First-principles data

According to optB88-vdW, Be2 Sn1 Te5 Zn2 (Imm2) has an atomic volume of 29 Å3/atom.
According to HSE06 hybrid DFT, Li2In (I4/mmm) (on the lattice of Mg2In) has a calculated energy gap of 0.0 eV.
According to r2SCAN meta-GGA, Al9 La1 Sr2 (R-3m) has an electronic density of states near the Fermi level (within about 0.4 eV) of 0.436 states/eV per atom.
At the r2SCAN meta-GGA level, Al3 Mg1 Ru2 (P4/mmm) shows a formation energy from the elements of -0.6 eV/atom.
According to PET-OMat-S (machine-learned potential), C1 N2 V3 (Immm) has a formation energy from the elements of -0.9 eV/atom.
According to PET-OMat-S (machine-learned potential), Al2 As1 Sb1 (C222) has a formation energy from the elements of -0.3 eV/atom.
According to MACE-MPA-0 (machine-learned potential), MgTa2O6 (Imm2) has an atomic volume of 12 Å3/atom. As measured, MgTa2O6 (P42/mnm) has a volume of 11.38 Å³/atom (diffraction).
According to r2SCAN-L, Ag2CuAl9 (P-3m1) has an atomic volume of 16 Å3/atom.
According to r2SCAN+rVV10, S1 Te1 Ti1 (P-3m1) ((0001) plane strained biaxially by -4.5%, remaining dimensions unchanged) (remark: without LO-TO splitting) has a top zone-centre optical mode of 409 1/cm.
At the r2SCAN meta-GGA level, ZrNbMoRu (F-43m) shows a volumetric mass density of 9.360 g/cm³, an avg. NN distance r_NN of 2.800 Å, an a-axis length of 6.467 Å and an average distance from the Ru site to its 8 nearest neighbors of 2.800 Å.
At the PET-OMat-S (machine-learned potential) level, In1 Pt2 Y2 (Immm) shows an atomic volume of 22 Å3/atom.
According to r2SCAN+rVV10, Pt1 Se6 Sn2 (P-31m) (-0.75% isotropic strain within the (0001) plane) has an a-axis length of 6.490 Å, a c-axis lattice parameter of 6.168 Å, a volumetric mass density of 6.689 g/cm³, an avg. NN distance r_NN of 2.554 Å, a shortest bond length from Pt to its first coordination sphere of 2.514 Å and a maximum distance from Pt to its first-shell neighbors of 2.514 Å.
According to DFT-LDA, Sb2 Te1 Y3 (P-3m1) has a B_0 of 70 GPa.
According to TPSSh, Hf1 O6 Ti2 (Cm) has a calculated energy gap of 3.4 eV.
At the DFT (PBEsol) level, Cu2 I4 Zn1 (P-42m) (remark: without LO-TO splitting) shows a top zone-centre optical mode of 176 1/cm.
At the rVV10 level, Mo5 S6 Se4 (Cm) shows an atomic volume of 20 Å3/atom.
According to r2SCAN meta-GGA, Ca3GeF2 (Cmcm) has a hole conductivity effective mass (directional harmonic mean) of 0.420 m_e.
At the DFT (PBEsol) level, Ba1 Br1 Cl1 H1 (Pm) shows an atomic volume of 26 Å3/atom.
At the r2SCAN+D3(BJ) level, As1 Bi3 Se2 Te4 (Cm) shows a volumetric mass density of 7.215 g/cm³, an avg. NN distance r_NN of 2.920 Å, an a-axis length of 20.54 Å, a b lattice parameter of 4.213 Å, a c-axis lattice parameter of 7.341 Å and a conventional unit cell angle β of 96.88 degrees.
According to MACE-MPA-0 (machine-learned potential), Li1 O2 Sc1 (P63/mmc) has a formation energy from the elements of -3.0 eV/atom.
According to r2SCAN meta-GGA, Al2 Ga3 P3 Sb2 (Imm2) (-2% isotropic strain within the (001) plane) has an energy relative to the unstrained structure of 7.363 meV atom⁻¹ and an average of the two in-plane principal stresses (tension taken as positive) of -2.576 GPa.
At the optB86b-vdW level, PdAuAgIn (I-4m2) (-3.6% biaxial strain in the (100) plane, other dimensions held) shows an electronic density of states near the Fermi level (within about 0.2 eV) of 0.352 states/eV per atom and an average Fermi velocity of 10.06 10⁵ m/s.
At the DFT (PBEsol) level, Br3 Cu2 I1 K6 (C2) shows a total (electronic + ionic) dielectric constant of 6.
According to DFT (PBEsol), CaTiZnGa (F-43m) (remark: without LO-TO splitting) has a top zone-centre optical mode of 250 1/cm.
According to rVV10, Mg2 Pb4 S3 Se3 (C2/m) (in the unit cell of Pb4Cd2S3Se3) has a calculated energy gap of 0.7 eV.
At the r2SCAN meta-GGA level, Cd3 S4 Zn1 (P3m1) shows a calculated energy gap of 1.7 eV.
According to r2SCAN meta-GGA, Ga1 Ir2 Zn1 (Fm-3m) has a room-temperature resistivity of 3 micro-ohm cm.
According to LAK, Ge8 Pb1 Si3 (P3m1) (+1.5% shear deformation between [1-100] and [11-20]) has an energy relative to the unstrained structure of 0.906 meV atom⁻¹ and a shearing stress of 0.783 GPa.
According to MS-PBEl, NbTaAl6 (P4/mmm) has an atomic volume of 16 Å3/atom.
At the r2SCAN meta-GGA level, Ga1 Ge1 I1 O6 (P312) (remark: doubtful: two programs disagree under PBEsol) shows a lowest ω_opt(Γ) (< 0 if imaginary) of -80.15 1/cm.
According to r2SCAN meta-GGA, Ca4 S1 Se3 (P4/mmm) has a volumetric mass density of 3.510 g/cm³, an avg. NN distance r_NN of 2.904 Å, an a-axis length of 4.157 Å, a c-axis lattice parameter of 11.75 Å and an average distance from the Ca site to its 6 nearest neighbors of 2.939 Å.
According to HSE06 hybrid DFT, S5 Se1 Sr6 (C2/m) (+1.5% isotropic strain within the (001) plane) has a lowest ω_opt(Γ) (< 0 if imaginary) of 91.95 1/cm.